Simulation summary

PET-OMAD-S (machine-learned potential) predicts that K2SnGeCl6 (No. 6) (-0.75% (100) biaxial strain) has a volume of 29 Å³/atom.
DFT-PBEsol gives Pb2TiSnO6 (Fm-3m) (-1% uniaxial strain along [110]) a volume of 13 Å³/atom.
DFT (LDA) predicts that SnTiS2Se2 (No. 156) (-1% (0001) biaxial strain) has a volume of 21 Å³/atom.
MACE-MPA-0 (machine-learned potential) gives NbHf2MoC4 (Cmm2) a volume of 12 Å³/atom.
PET-OMat-S (machine-learned potential) gives NiAs-type vanadium(II) sulfide a volume of 13 Å³/atom. Experimentally, it has a volume of 14.21 Å³/atom (diffraction).
SevenNet-l3i5 (machine-learned potential) gives KMoS2 (P-1) (+1% uniaxial strain along [100]) a volume of 20 Å³/atom.
DFT-r2SCAN gives ordered W0.375Mo0.625 (No. 5) (+1.2% (001) biaxial strain) a volume of 16 Å³/atom.
DFT-PBEsol gives ordered Mg0.5Cd0.5Te (No. 160) a volume of 34 Å³/atom.